{"compound": "Ta2HfW5", "space_group": "P-4m2", "method": "DFT-PBEsol", "average volume per atom [A^3/atom]": 16.5}
{"compound": "NbYS4", "space_group": "P2/c", "method": "OFR2", "average volume per atom [A^3/atom]": 21.2}
{"compound": "AgPd", "space_group": "P-6m2", "method": "DFT-PBEsol", "average volume per atom [A^3/atom]": 15.5}
{"compound": "Ga4Se3S", "space_group": "P63mc", "system": "-2.4% biaxial strain in the (0001) plane", "method": "SevenNet-0+D3(BJ) (machine-learned potential)", "average volume per atom [A^3/atom]": 23.1}
{"compound": "LiLaO2", "space_group": "P6_3/mmc", "method": "WC", "average volume per atom [A^3/atom]": 17.8}
{"compound": "ordered Mg0.4Cd0.4Zn0.2Te", "space_group": "R3m", "method": "PET-OMAD-S (machine-learned potential)", "average volume per atom [A^3/atom]": 32.6}
{"compound": "Ti2PbCaO6", "space_group": "Pmm2", "method": "hybrid DFT (HSE06)", "average volume per atom [A^3/atom]": 13.1}
{"compound": "TaPt", "space_group": "P4/nmm", "system": "-1.5% biaxial strain in the (100) plane", "method": "MS-B86bl", "average volume per atom [A^3/atom]": 16.3}
{"compound": "MnReGa2Si2", "space_group": "Imma", "method": "PET-OMat-S (machine-learned potential)", "average volume per atom [A^3/atom]": 13.3}
{"compound": "CsZnI3", "space_group": "Cmc21", "method": "hybrid DFT (HSE06)", "average volume per atom [A^3/atom]": 49.4}
{"compound": "Ga3B2As5", "space_group": "Imm2", "method": "DFT (LDA)", "average volume per atom [A^3/atom]": 18.4}
{"compound": "Z phase (CrNbN)", "system": "uniaxial strain ε = -2% along [001]", "method": "r2SCAN+SOC", "average volume per atom [A^3/atom]": 11.0, "experiment": "unstrained CrNbN (P4/nmm): volume = 11.36 Å³/atom (diffraction)"}
{"compound": "wolframite TaInO4", "space_group": "P2/c", "system": "(001)-plane biaxial strain: -1%", "method": "PET-OMat-S (machine-learned potential)", "average volume per atom [A^3/atom]": 12.4, "experiment": "unstrained TaInO4 (P2/c): volume = 11.98 Å³/atom (diffraction)"}
{"compound": "CsCoO2", "space_group": "P4/nmm", "method": "rev-vdW-DF2+U", "remark": "not the ground state; doubtful: it relaxed to a cell whose proportions differ from the given one's by over 8%", "average volume per atom [A^3/atom]": 17.1}
{"compound": "NaTe", "space_group": "C2/m", "method": "rSCAN", "remark": "doubtful: the cell isn't fully relaxed", "average volume per atom [A^3/atom]": 30.8}
{"compound": "Ge3Sn6C", "space_group": "R3m", "system": "under 6 GPa", "method": "r2SCAN+SOC", "average volume per atom [A^3/atom]": 25.2}
{"compound": "Ge5Sn", "space_group": "P3m1", "method": "DFT-PBEsol", "average volume per atom [A^3/atom]": 24.8}
{"compound": "cinnabar-type CdTe", "space_group": "P3121", "system": "+1% uniaxial strain along [1-100]", "method": "hybrid DFT (HSE06)", "average volume per atom [A^3/atom]": 31.5, "experiment": "unstrained CdTe (F-43m): volume = 34.01 Å³/atom (diffraction)"}
{"compound": "Ba2ScBiO6", "space_group": "R-3", "method": "MACE-MPA-0 (machine-learned potential)", "average volume per atom [A^3/atom]": 15.3}
{"compound": "YMgNO", "space_group": "P4/mmm", "method": "DFT (r2SCAN)", "average volume per atom [A^3/atom]": 12.7}
{"compound": "InZnSr4", "space_group": "P4/mmm", "system": "uniaxial strain ε = -1.2% along [001]", "method": "r2SCAN+SOC", "average volume per atom [A^3/atom]": 38.8}
{"compound": "Cs4AuCuAs2", "space_group": "C2/m", "system": "-0.75% uniaxial strain along [100]", "method": "PET-MAD-S 1.6 (machine-learned potential)", "average volume per atom [A^3/atom]": 35.9}
{"compound": "Sc2SbS", "space_group": "R-3m", "method": "hybrid DFT (HSE06)", "average volume per atom [A^3/atom]": 21.1}
{"compound": "Ga6PtNiCo4", "space_group": "I4/mmm", "method": "DFT (r2SCAN)", "average volume per atom [A^3/atom]": 12.2}